Simulation summary

compound; symmetry; case; theory; result; observed
MoB; I41/amd; at 2 GPa; r²SCAN; "lattice constant a 3.109 Å; lattice constant c 16.93 Å; density 8.666 g/cm³; mean distance to the nearest neighbour 2.085 Å; shortest distance from Mo to its first shell of neighbours 2.309 Å; longest distance from Mo to its first shell of neighbours 2.503 Å"; "MoB (tetragonal, I41/amd) at ambient pressure: a = 3.1, c = 16.97 Å; MoB (α, tetragonal, I41/amd) at ambient pressure: density = 8.77 g/cm³ (theoretical density)"
Sr4CuAuAs2; P4/mmm; P4/mmm order with 100% unlike pairs; r²SCAN; "lattice constant a 5.360 Å; lattice constant c 7.574 Å; density 5.806 g/cm³; mean distance to the nearest neighbour 3.280 Å"; -
cubic Co₃Si; Pm-3m; nonmagnetic calculation; GGA-PBEsol; "lattice constant a 3.434 Å; density 8.405 g/cm³; mean distance to the nearest neighbour 2.428 Å"; -
monoclinic C₂₄H₂₀O₄; P2₁/c; at 2 GPa; r2SCAN+D3(BJ); "lattice constant a 11.53 Å; lattice constant b 4.687 Å; lattice constant c 17.61 Å; density 1.591 g/cm³; mean distance to the nearest neighbour 1.157 Å; shortest distance from O to its first shell of neighbours 1.235 Å"; C24H20O4 (P21/c): a = 9.172, b = 6.048, c = 9.545 Å (290 K, synchrotron powder XRD, on the paper's own axes)
C10H14O4Pt; P-1; at 2 GPa; HSE06+D3; "lattice constant a 5.426 Å; lattice constant b 6.829 Å; lattice constant c 7.679 Å; density 2.705 g/cm³; mean distance to the nearest neighbour 1.170 Å; shortest distance from Pt to its first shell of neighbours 1.975 Å"; C10H14O4Pt (P-1): a = 5.724, b = 7.075, c = 7.942 Å (single crystal, 200 K, single-crystal X-ray diffraction, on the paper's own axes)
Cr2CdC; Cm; spins 120° spiral; GGA-PBEsol; "lattice constant a 4.966 Å; lattice constant b 2.868 Å; lattice constant c 6.914 Å; density 7.935 g/cm³; mean distance to the nearest neighbour 2.171 Å"; -
tetragonal CrLiNaO₄; I-4; -; HSE; "lattice constant a 5.161 Å; lattice constant c 7.901 Å; density 2.302 g/cm³; mean distance to the nearest neighbour 1.783 Å"; -
monoclinic Mo₂TiSi₃Ge₃; C2; -; r²SCAN; "lattice constant a 4.786 Å; lattice constant b 8.237 Å; lattice constant c 6.563 Å; density 6.956 g/cm³; mean distance to the nearest neighbour 2.564 Å; β of the conventional cell 90.11 °"; -
rhombohedral VHfAl₂N₄; R3m; -; GGA-PBEsol; "lattice constant a 2.967 Å; lattice constant c 29.04 Å; density 7.639 g/cm³; mean distance to the nearest neighbour 2.049 Å"; -
trigonal ordered W₀.₅Mo₀.₅Se₀.₇₅Te₁.₂₅; P3m1; -3% (0001) biaxial strain; r2SCAN+rVV10; "lattice constant a 3.351 Å; lattice constant c 28.00 Å; density 8.747 g/cm³; mean distance to the nearest neighbour 2.616 Å; shortest distance from W to its first shell of neighbours 2.535 Å; longest distance from W to its first shell of neighbours 2.706 Å"; -
orthorhombic CoHfGe; Pnma; +3% (010) biaxial strain; r²SCAN; "lattice constant a 6.639 Å; lattice constant b 3.781 Å; lattice constant c 7.340 Å; density 11.18 g/cm³; mean distance to the nearest neighbour 2.490 Å; shortest distance from Co to its first shell of neighbours 2.381 Å"; -
MgTiCdGa; Pmmm; -; r²SCAN; "lattice constant a 3.980 Å; lattice constant b 4.091 Å; lattice constant c 4.353 Å; density 5.959 g/cm³; mean distance to the nearest neighbour 2.854 Å; shortest distance from Ti to its first shell of neighbours 2.854 Å"; -
orthorhombic MoTaCr₂C₄; Pmm2; under uniaxial strain of -0.75% in the [010] direction; r²SCAN; "lattice constant a 2.867 Å; lattice constant b 5.406 Å; lattice constant c 4.969 Å; density 9.251 g/cm³; mean distance to the nearest neighbour 2.087 Å; shortest distance from Ta to its first shell of neighbours 2.213 Å"; -
monoclinic ordered Rb₀.₂₅Li₀.₇₅GaH; Pm; -; GGA-PBEsol; "lattice constant a 6.978 Å; lattice constant b 4.324 Å; lattice constant c 7.309 Å; density 2.976 g/cm³; mean distance to the nearest neighbour 1.891 Å; β of the conventional cell 100.1 °"; -
cubic AlNiTi₆; Pm-3; -; r²SCAN; "lattice constant a 5.008 Å; density 4.929 g/cm³; mean distance to the nearest neighbour 2.512 Å; shortest distance from Al to its first shell of neighbours 2.820 Å; longest distance from Al to its first shell of neighbours 2.820 Å"; -
hexagonal MoW₂Se₆; P-6m2; +1.5% (0001) biaxial strain; HSE06+D3; "lattice constant a 3.314 Å; lattice constant c 20.16 Å; density 8.120 g/cm³; mean distance to the nearest neighbour 2.522 Å; shortest distance from W to its first shell of neighbours 2.524 Å; longest distance from W to its first shell of neighbours 2.524 Å"; -
rhombohedral Zr₄SiN₅; R-3m; at 4 GPa; r²SCAN; "lattice constant a 3.089 Å; lattice constant c 40.22 Å; density 6.942 g/cm³; mean distance to the nearest neighbour 2.170 Å; shortest distance from N to its first shell of neighbours 2.032 Å; longest distance from N to its first shell of neighbours 2.259 Å"; -
alpha-PdTi; -; under uniaxial strain of +0.5% in the [001] direction; r²SCAN; "lattice constant a 4.550 Å; lattice constant b 2.776 Å; lattice constant c 4.899 Å; density 8.281 g/cm³; mean distance to the nearest neighbour 2.718 Å; shortest distance from Ti to its first shell of neighbours 2.718 Å"; PdTi (Pmma): a = 4.55 Å (powder, X-ray diffraction, on the paper's own axes)
trigonal ZrNb₂SeTe₅; P3m1; +2.4% (0001) biaxial strain; r2SCAN+D3(BJ); "lattice constant a 3.822 Å; lattice constant c 19.81 Å; density 6.587 g/cm³; mean distance to the nearest neighbour 2.803 Å; shortest distance from Nb to its first shell of neighbours 2.649 Å; longest distance from Nb to its first shell of neighbours 2.839 Å"; -
orthorhombic RbTe; Pbam; under uniaxial strain of +1.6% in the [100] direction; GGA-PBEsol; "lattice constant a 5.819 Å; lattice constant b 10.88 Å; lattice constant c 4.838 Å; density 4.618 g/cm³; mean distance to the nearest neighbour 3.195 Å; shortest distance from Rb to its first shell of neighbours 3.551 Å"; RbTe (Pbam): a = 5.854 Å (powder, Rietveld refinement, on the paper's own axes)
rhombohedral Nb₈TaZr₃; R3m; -0.5% (10-10) biaxial strain; r²SCAN; "lattice constant a 5.526 Å; lattice constant c 26.91 Å; density 8.436 g/cm³; mean distance to the nearest neighbour 2.878 Å; shortest distance from Zr to its first shell of neighbours 3.152 Å; longest distance from Zr to its first shell of neighbours 3.403 Å"; -
monoclinic Zr₄PSe₅; C2/m; +2.4% (001) biaxial strain; r²SCAN; "lattice constant a 16.96 Å; lattice constant b 3.851 Å; lattice constant c 7.538 Å; density 5.470 g/cm³; mean distance to the nearest neighbour 2.665 Å; shortest distance from Se to its first shell of neighbours 2.683 Å"; -
monoclinic In₂Au₃Ag₃; C2; +3% (001) biaxial strain; r²SCAN; "lattice constant a 6.173 Å; lattice constant b 16.90 Å; lattice constant c 5.752 Å; density 12.67 g/cm³; mean distance to the nearest neighbour 2.876 Å; shortest distance from In to its first shell of neighbours 2.876 Å"; -
Ca2Al2SiGeO8F2; C2; -; HSE; "lattice constant a 6.531 Å; lattice constant b 8.591 Å; lattice constant c 7.033 Å; density 3.733 g/cm³; mean distance to the nearest neighbour 1.805 Å; β of the conventional cell 115.4 °"; -
orthorhombic InAuSr; Pnma; +2.25% (001) biaxial strain; r²SCAN; "lattice constant a 7.900 Å; lattice constant b 4.919 Å; lattice constant c 8.251 Å; density 8.274 g/cm³; mean distance to the nearest neighbour 2.974 Å; shortest distance from Sr to its first shell of neighbours 3.233 Å"; -
triclinic Ag₂SrGeS₂Se₂; P1; -3% (010) biaxial strain; r²SCAN; "lattice constant a 6.728 Å; lattice constant b 7.475 Å; lattice constant c 7.612 Å; density 5.188 g/cm³; mean distance to the nearest neighbour 2.423 Å; shortest distance from S to its first shell of neighbours 2.215 Å"; -
trigonal ordered GaP₀.₅Sb₀.₅; P3m1; -; r²SCAN; "lattice constant a 4.086 Å; lattice constant c 27.01 Å; density 4.969 g/cm³; mean distance to the nearest neighbour 2.451 Å"; -
rhombohedral Fe₃VTa₂; R-3m; 120° spin configuration; GGA-PBEsol; "lattice constant a 4.877 Å; lattice constant c 11.20 Å; density 12.53 g/cm³; mean distance to the nearest neighbour 2.461 Å"; -
tetragonal ZnZr₅; P4/mmm; -; GGA-PBEsol; "lattice constant a 3.150 Å; lattice constant c 12.63 Å; density 6.913 g/cm³; mean distance to the nearest neighbour 3.021 Å"; -
Ca2Ti2As2OCl2; I4/mmm; -; GGA-PBEsol; "lattice constant a 4.127 Å; lattice constant c 19.62 Å; density 4.101 g/cm³; mean distance to the nearest neighbour 2.493 Å; shortest distance from As to its first shell of neighbours 2.711 Å; longest distance from As to its first shell of neighbours 2.711 Å"; -
orthorhombic TaSrNO₂; Ima2; -3% (001) biaxial strain; HSE; "lattice constant a 5.539 Å; lattice constant b 5.564 Å; lattice constant c 8.197 Å; density 8.271 g/cm³; mean distance to the nearest neighbour 2.070 Å; shortest distance from Sr to its first shell of neighbours 2.519 Å"; -
hexagonal VGe₂ (vanadium digermanide); P6₂22; -; r²SCAN; "lattice constant a 4.778 Å; lattice constant c 6.563 Å; density 7.534 g/cm³; mean distance to the nearest neighbour 2.584 Å"; a = 4.806, c = 6.634 Å (C40 (CrSi2 type), metastable, synthesized at high pressure, X-ray powder diffraction)